DFT results

Ag3Cu2NiSn2 (Amm2, #38) by DFT-r2SCAN → DOS within ~0.2 eV of E_F 0.391 states/eV per atom
GaInAsSb (Pmm2, #25) by PBE+D3 → average volume per atom 29.1 Å³/atom
Gd2Ir3Pb5 (Cmc2_1, #36) by PBE+U → maximum spin magnetic moment on a single atom 6.930 Bohr magnetons
Pb2F2ClBr (P4mm, #99) by DFT-r2SCAN (remark: doubtful: it includes the strain energy of another functional's geometry) → E_f -1.97 eV/atom
W2MoCrN4 (P-3m1), +1.5% uniaxial strain along [11-20] by MACE-MPA-0 (machine-learned potential) → strain-induced change in total energy 2.944 meV per atom, applied uniaxial stress (σ > 0 for tension) 6.329 GPa
Pb2HfTiO6 (P4/mmm, #123) by WC → theoretical lowest direct bandgap 1.648 eV
Na2TaNbO6 (Amm2, #38), [010] axis strained uniaxially by +2.4% by r²SCAN+rVV10 → theoretical lowest direct bandgap 3.099 eV
Ag2In2SSe3 (C2, #5) by DFT (LDA) → crystallographic density D_x 5.805 g/cm³, average nearest-neighbor distance 2.503 Å, cell parameter a 13.01 Å, b 5.949 Å, c lattice constant 5.903 Å, lattice angle β of the conventional cell 116.6 °
TiVSi4 (F222) by PET-OMat-S (machine-learned potential) → lowest ω_opt(Γ) (< 0 if imaginary) 190.3 cm⁻¹
4H-carborundum, ε = -2.4% along [0001], all other strain components zero by DFT-PBEsol → average nearest-neighbor distance 1.862 Å, shortest center-to-vertex distance in the C coordination polyhedron 1.860 Å, largest C–ligand distance in the first coordination shell 1.877 Å
GeSe2, sheet by DFT-PBEsol (remark: without LO-TO splitting) → highest Γ-point phonon frequency 285 cm⁻¹
bismuth(I) iodide (Pm-3m, #221) by r²SCAN+D3(BJ) → E_f 0.14 eV/atom; vs measured: BiI (C2/m): formation enthalpy -13.33 kcal/mol (298 K)
VRh3 (Pm-3m, #221) by DFT-PBEsol → DOS within ~0.2 eV of E_F 0.585 states/eV per atom, mean Fermi velocity ⟨v_F⟩ 4.916 10⁵ m/s, G_VRH 176.9 GPa, isotropic Young's modulus in the Voigt–Reuss–Hill (VRH) scheme 440.4 GPa, single-crystal elastic constant C11 457.2 GPa, single-crystal elastic constant C12 202.8 GPa
Bi6TeSe5 (P3m1, #156) by GFN1-xTB (tight binding) → lowest ω_opt(Γ) (< 0 if imaginary) 11.28 cm⁻¹
Ga2AlAs3 (Imm2), on the lattice of Ga2AlP3 by DFT-PBE → average nearest-neighbor distance 2.382 Å, average As-site bond length (4 nearest neighbors) 2.384 Å
ordered Sn1.5Ge1.5N4 (P-6, #174) by PBE+D3(BJ) (remark: doubtful: it includes the strain energy of another functional's geometry) → E_f 0.18 eV/atom
VNbC2 (R-3m, #166), same cell size and shape as TaNbC2 by DFT-PBEsol → DOS within ~0.2 eV of E_F 0.492 states/eV per atom, mean Fermi velocity ⟨v_F⟩ 4.369 10⁵ m/s
KEuHfNbO6 (F-43m, #216) by PBE+U → maximum spin magnetic moment on a single atom 6.729 Bohr magnetons
CrFeCoSi (F-43m, #216) by DFT-PBEsol (remark: doubtful) → net spin moment 0.66 μ_B/atom; vs measured: CrFeCoSi (alloy, Fm-3m): saturation moment per atom 0.705 μB (saturation magnetization)
Ni2CuIn (F-43m, #216) by DFT-PBEsol → DOS within ~0.2 eV of E_F 0.583 states/eV per atom, mean Fermi velocity ⟨v_F⟩ 5.726 10⁵ m/s
CsCl-type CoTi by DFT (LDA) (remark: doubtful) → K_0 211 GPa; vs measured: bulk modulus 154 GPa
La2Mn3Si2 (P2_1/c, #14) by DFT-PBE → cell parameter a 7.487 Å, b 5.880 Å, c lattice constant 12.89 Å, lattice angle β of the conventional cell 91.30 °
PbMnCl6 (Pmma, #51) by rVV10 → average volume per atom 26.7 Å³/atom
NbTi3O8 (P6_3mc, #186) by revPBE → E_f -2.77 eV/atom